Q: What does HSE06@PBE give for SrBaHf2O6 (P4/mmm, No. 123)?
A: The computed minimum direct energy gap is 5.730 eV.

Task: estimate the DFT (LDA) result for carbon (R-3m, No. 166) (-2% biaxial strain parallel to (0001)) (remark: without LO-TO splitting).
Answer: maximum zone-center phonon frequency (no LO-TO splitting) 1734 cm-1
Experiment gives unstrained C (diamond, Fd-3m) a highest zone-centre phonon of 1331 cm⁻¹ (Raman).

Task: estimate the DFT-HSE06 result for In3Al5N8 (P3m1, No. 156).
Answer: computed minimum direct energy gap 1.477 eV

Task: estimate the DFT-PBE result for Ga7CCl12 (R-3, No. 148).
Answer: a-axis length 13.01 angstrom, c 9.092 angstrom, mass density 3.457 g cm⁻³, ⟨dNN⟩ 2.407 angstrom, minimum first-shell distance around C 2.339 angstrom and longest C bond length in the first coordination shell 2.339 angstrom

Task: estimate the DFT (LDA) result for MgZnSn2O6 (Pmc21).
Answer: CBM effective mass 0.20 m₀

Q: What does DFT-r2SCAN give for Ti3Pt3GeSi2 (P-62m, No. 189) (+1% biaxial strain parallel to (0001))?
A: The out-of-plane strain ε⊥ for the (0001) orientation is -1.037 %.

Task: estimate the rev-vdW-DF2 result for Ir3Co7 (P3m1, No. 156) (external pressure of 10 GPa).
Answer: DOS within ~0.2 eV of EF 1.059 states/eV per atom, spin polarization near the Fermi level -18.10 % and maximum atom-resolved spin moment 1.613 μ_B

Task: estimate the PET-OMat-S (machine-learned potential) result for Ga5AlP6 (R3).
Answer: formation energy per atom -0.4 eV atom⁻¹

Q: What does DFT-r2SCAN give for GaAlB2N4 (Cm, No. 8) (-2% biaxial strain parallel to (100))?
A: The longest Ga bond length in the first coordination shell is 1.906 angstrom and the out-of-plane strain ε⊥ for the (100) orientation is 0.999 %.

Q: What does SevenNet-l3i5+D3(BJ) (machine-learned potential) give for PTO (R3m, No. 160)?
A: The formation energy per atom is -2.4 eV atom⁻¹.
Experiment gives PbTiO3 (macedonite, P4mm) a formation enthalpy of -1198.7 kJ/mol (298.15 K).

Task: estimate the GFN1-xTB (tight binding) result for SnSi7C8 (R3m) (+1.2% shear strain between [0001] and [1-100]).
Answer: CBM effective mass 0.81 m₀

Task: estimate the HSE06@PBE result for GeSnO2 (P4/nmm).
Answer: computed minimum direct energy gap 1.478 eV

Task: estimate the r2SCAN+D3(BJ) result for As4S4TeSe (Imm2, No. 44) (uniaxial [100] strain of +1.5%).
Answer: volume 29 Å^3/atom

Task: estimate the DFT-PBEsol result for K2CoPtF6 (P4/mmm, No. 123) (remark: doubtful: a missing or small moment may come from starting with too little spin, or none).
Answer: DOS within ~0.2 eV of EF 0.714 states/eV per atom and spin polarization near the Fermi level -74.04 %

Task: estimate the DFT (LDA) result for hexagonal diamond Sn (P63/mmc).
Answer: volume 34 Å^3/atom
In experiments on Sn (I41/amd), the volume is 27.05 Å³/atom (diffraction).

Task: estimate the DFT-r2SCAN result for Cu2ZnPbS4 (Pmn21, No. 31).
Answer: computed band-gap energy 0.0 eV

Q: What does DFT-r2SCAN give for chalcopyrite ZnGeP2 (I-42d) (-3% biaxial strain in the (001) plane, other dimensions held)?
A: The ⟨dNN⟩ is 2.295 angstrom, the minimum first-shell distance around P is 2.292 angstrom and the longest P bond length in the first coordination shell is 2.304 angstrom.

Q: What does DFT-r2SCAN give for SnGe (P-3m1)?
A: The DOS within ~0.2 eV of EF is 0.025 states/eV per atom.

Task: estimate the PET-OMat-S (machine-learned potential) result for Na2Se3 (Cmc21).
Answer: formation energy per atom -0.7 eV atom⁻¹

Q: What does MACE-MPA-0 (machine-learned potential) give for YRu3Si2 (P6/mmm)?
A: The volume is 16 Å^3/atom.

Task: estimate the DFT-PBE result for Ta2RuCu (P4mm, No. 99).
Answer: DOS within ~0.2 eV of EF 0.480 states/eV per atom and mean Fermi velocity ⟨vF⟩ 3.967 10⁵ m/s

Task: estimate the DFT-PBEsol result for ZrTi2O6 (C2, No. 5).
Answer: Zr-site bond length averaged over the 4 nearest neighbours 1.955 angstrom

Task: estimate the DFT-PBE result for Sn5C3 (P-43m).
Answer: formation energy per atom 1.0 eV atom⁻¹

Task: estimate the AM05 result for Sn3SiO8 (Pmmm) (+2% biaxial strain in the (010) plane).
Answer: hole effective mass (harmonic mean over directions) 2.032 m₀

Task: estimate the DFT-PBEsol result for MnFe2Ni3 (C2/m, No. 12) (-0.5% biaxial strain parallel to (100)).
Answer: volume 11 Å^3/atom

Q: What does DFT-PBEsol give for KY3S3TeSe (P-6, No. 174)?
A: The computed minimum direct energy gap is 1.057 eV.

Q: What does PET-MAD-S 1.6 (machine-learned potential) give for InAl3C3 (P-6m2, No. 187)?
A: The volume is 14 Å^3/atom.

Q: What does DFT-PBEsol give for HfWTi2Si4 (Pm, No. 6) (uniaxial [100] strain of +1.6%)?
A: The DOS within ~0.2 eV of EF is 0.538 states/eV per atom, the energy difference ΔE with respect to the unstrained lattice is 2.870 meV atom⁻¹ and the uniaxial stress σ (positive in tension) is 4.122 GPa.

Task: estimate the SevenNet-0 (machine-learned potential) result for Ga7P5As2 (R3m, No. 160).
Answer: volume 22 Å^3/atom

Q: What does GW (G0W0@PBE) give for WMoS2Te2 (P3m1, No. 156) (remark: doubtful: the k-points may have missed a band edge, or a crossing of bands)?
A: The computed band-gap energy is 0.7 eV.

Task: estimate the DFT (LDA) result for InCrO3 (R3c, No. 161).
Answer: magnetic moment per atom 0.6 μ_B/atom

Task: estimate the DFT-PBE result for LaOCl (P4/nmm) (on the lattice of YOCl).
Answer: εs 12
In experiments on LaOCl (P4/nmm), the static permittivity is 10.8 (nanostructure, along c).